Crystal & Space group & System & Functional & Remark & Result & observed \\
\hline
Mg$_{2}$Sc$_{2}$Ir$_{4}$B & #139 & - & r2SCAN+SOC & - & DOS near E$_{F}$ (about ±0.2 eV) 0.251 states/eV per atom & - \\
2H-silicon carbide & #186 & [0001] axis strained uniaxially by -4.5% & TASK & - & calculated VBM–CBM gap 3.0 eV & unstrained SiC (2H, P63mc): band gap = 3.2 eV \\
lithium peroxide (LiO) & #136 & [100] axis strained uniaxially by -0.8% & DD-RSH-CAM & - & calculated VBM–CBM gap 9.0 eV & unstrained LiO (P63/mmc): optical gap = 3.0 eV (powder, 295 K, UV/Vis diffuse reflectance) \\
CsCl-type RhIn & - & (001) in-plane biaxial strain of -2% & BEEF-vdW & - & wavenumber of the lowest-lying optical phonon at the Brillouin zone centre (negative if imaginary) 159.7 1/cm & - \\
Ba$_{2}$TiSnO$_{6}$ & #225 & - & r²SCAN & - & D$_{calc}$ 6.655 g cm⁻³; average nearest-neighbor distance 2.171 Å; cell length a 8.124 Å; ⟨d⟩ from the Ti site to its 6 NNs 1.983 Å & - \\
CsCo$_{2}$P$_{2}$ & #139 & [001] axis strained uniaxially by -1.6% & LDA & - & DOS near E$_{F}$ (about ±0.2 eV) 0.548 states/eV per atom & - \\
CrMn$_{2}$Ga & #225 & +2.4% equibiaxial strain in (001), other strain components zero & r²SCAN & doubtful: the run may have ended in a false, metastable or unconverged electronic or spin state & DOS near E$_{F}$ (about ±0.2 eV) 0.911 states/eV per atom; mean Fermi velocity ⟨v$_{F}$⟩ 3.636 10⁵ m/s; spin polarization P close to the Fermi level -40.51 %; highest spin moment of any atom 3.888 μ_B; strain energy 0.899 meV per atom; average in-plane stress (tensile positive) -0.868 GPa & - \\
Ti3Cu2Al & P4/mmm & - & LDA & - & calculated VBM–CBM gap 0.0 eV & - \\
MgLu$_{2}$C$_{2}$ & #164 & - & GGA-PBEsol & - & mean atomic volume 15 Å³/atom & - \\
ordered Mg$_{0.2}$Cd$_{0.4}$Zn$_{0.4}$O & #160 & (10$\bar{1}$0) in-plane biaxial strain of -2% & HSE & - & mean atomic volume 13 Å³/atom & - \\
SrCuTeF & P4/nmm & - & r²SCAN & - & mean atomic volume 21 Å³/atom & - \\
ordered Sn$_{0.5}$Ge$_{1.5}$C & #156 & pressurized to 5 GPa & r²SCAN & - & mean atomic volume 16 Å³/atom & - \\
L12 MnPt$_{3}$ & #221 & (111) in-plane biaxial strain of -1% & GGA-PBEsol & - & wavenumber of the lowest-lying optical phonon at the Brillouin zone centre (negative if imaginary) 125.5 1/cm & - \\
SnSTe & #156 & - & LDA & - & heat of formation -0.2 eV/atom & - \\
CdZn3SeS2Te & Cm & - & Stillinger-Weber (force field) & - & modulus of rigidity (Hill average) 32.96 GPa; VRH-averaged elastic modulus E 86.52 GPa; frequency of the highest optical mode at Γ in the computed cell 425.2 1/cm; ΔE$_{mix}$ vs. Cm CdZn$_{3}$S$_{3}$Te and Cm CdZn$_{3}$Se$_{3}$Te 1.560 meV per atom; Voigt-Reuss-Hill Poisson ratio ν$_{VRH}$ 0.312; v$_{L}$ (polycrystal) 4.897 km/s & - \\
pyrite-type stannic oxide & - & +0.75% [110]/[001] shear strain & HSE & - & wavenumber of the lowest-lying optical phonon at the Brillouin zone centre (negative if imaginary) 114.2 1/cm & - \\